Calculated properties

orthorhombic BiInSn2Se5 in Cmc2_1 | r²SCAN+rVV10 | hole DOS effective mass: 2.8 m₀ | valence band effective density of states Nv at 300 K: 1.2e+20 per cm³ | energy spacing of the two uppermost valence bands: 0.00 eV
orthorhombic Hf2TiC3 in Pnma | DFT-r2SCAN | formation enthalpy: -1.00 eV/atom
CsKTiSe3 in C2/m | r²SCAN+rVV10 | V/N: 34.4 Å3/atom
monoclinic ordered AgGaTe0.5Se1.5 in C2 | r²SCAN+rVV10 | C44: 20.6 GPa | C55: 14.0 GPa | C66: 21.4 GPa | C15: -7.5 GPa | C25: 0.2 GPa | C35: 2.5 GPa
orthorhombic Ti3Sb in Cmcm | DFT-r2SCAN | log-log slope of magnetic moment versus volume: 4.60 | hydrostatic bulk modulus: 117 GPa
tetragonal ordered Ba0.5Ca0.5RhSi in P4mm | r²SCAN+rVV10 | interband ε2 averaged over 800–2500 nm: 24
triclinic C14H12N4O4 in P-1 | r²SCAN+rVV10 | electron density-of-states effective mass: 3.9 m₀ | CB effective density of states at 300 K: 1.9e+20 per cm³ | energy separation between the two lowest conduction bands: 0.33 eV | mh: 9.4 m₀ | hole DOS effective mass: 6.6 m₀ | valence band effective density of states Nv at 300 K: 4.2e+20 per cm³
orthorhombic TiMo in Imma | DFT-r2SCAN (remark: metallic, and in good metals electrons carry most of the heat) | electronic thermal conductivity from the Wiedemann–Franz law at 300 K: 24 W/m-K | ratio of bulk to shear moduli (K/G): 3.43 | speed of sound (longitudinal): 5.66 km/s | transverse wave speed cT: 2.59 km/s | average sound velocity: 2.92 km/s | Debye temp.: 346 K | κL,min: 0.95 W/m-K
orthorhombic Ba2InBi3 in Pnma | r²SCAN+rVV10 | DOS at EF with SOC: 0.28 per eV per atom
tetragonal YCoPdGe2 in I-4m2 | DFT-r2SCAN | closest Co–Ge contact distance: 2.43 Å | closest Pd–Ge contact distance: 2.43 Å | closest Y–Ge contact distance: 3.17 Å
monoclinic Bi2CuRuO6 in P2_1/c | r²SCAN shifted to the HSE06 gap | refractive index along c* at a wavelength of 589 nm: 0.36 | n (E ∥ b, λ = 589 nm): 3.19 | a-axis refractive index at 589 nm: 3.35
CoTeO4 in P21/c | r²SCAN+U | ratio of bulk to shear moduli (K/G): 1.79 | speed of sound (longitudinal): 6.71 km/s | transverse wave speed cT: 3.80 km/s | average sound velocity: 4.23 km/s | Debye temp.: 562 K | κL,min: 1.6 W/m-K
monoclinic LaNi3P2 in C2/m | DFT-r2SCAN | theoretical Eg: 0.00 eV
tetragonal Nb2Au3 in I4/mmm | DFT-r2SCAN | worst-axis resistivity scaling figure of merit ρ0 × λ: 16.5 ×10⁻¹⁶ Ω m²
orthorhombic YbMn6Ge6 in Amm2 | DFT-r2SCAN | maximum integrated spin magnetization within an atomic sphere: 3.34 Bohr magnetons; vs experiment: YbMn6Ge6 (P6/mmm): ordered moment = 1.78 μB (for Mn, 300 K, neutron powder diffraction)
tetragonal MnO2 in P4_2/m | r²SCAN+U | closest Mn–O contact distance: 1.88 Å
CaPdTe in P63/mmc | DFT-r2SCAN | DOS at EF with SOC: 0.004 per eV per atom
Ru5AlSi4 in P4/mmm | DFT-r2SCAN | Im ε_inter at ħω = 3 eV: 14 | Im ε_inter at ħω = 5 eV: 7.5
tetragonal UP2S6 in P4_2/m | r²SCAN+rVV10 | phosphorus electric field gradient (Vzz): 0.94 ×10²¹ V/m² | electric field gradient asymmetry η at the phosphorus nucleus: 0.11
Mn2Rh3Pt3 in Pmmm | DFT-r2SCAN | unsigned on-site spin magnetic moment (Mn, w/ SOC): 3.92 Bohr magnetons
orthorhombic Zr3S4 in Cmmm | DFT-r2SCAN | spectral width of the indefinite-permittivity range: 0.00 eV | interband ε2 averaged over 800–2500 nm: 20
monoclinic CsAuBr4 in P2_1/c | r²SCAN+rVV10 | E_above_hull: 0.0 meV/atom | energy of cohesion: 2.64 eV/atom | ρ: 5.12 g/cm3 | SOC-corrected formation energy: -0.884 eV/atom
rhombohedral Ca3LaZn8 in R3m | DFT-r2SCAN | G-modulus: 34.1 GPa | elastic modulus: 84.8 GPa | Poisson's ratio σ: 0.24 | ρ: 5.41 g/cm3 | hydrostatic bulk modulus: 55.4 GPa | A^U: 0.08
monoclinic TbNi2B2 in C2/c | DFT-r2SCAN | D(EF): 0.44 per eV per atom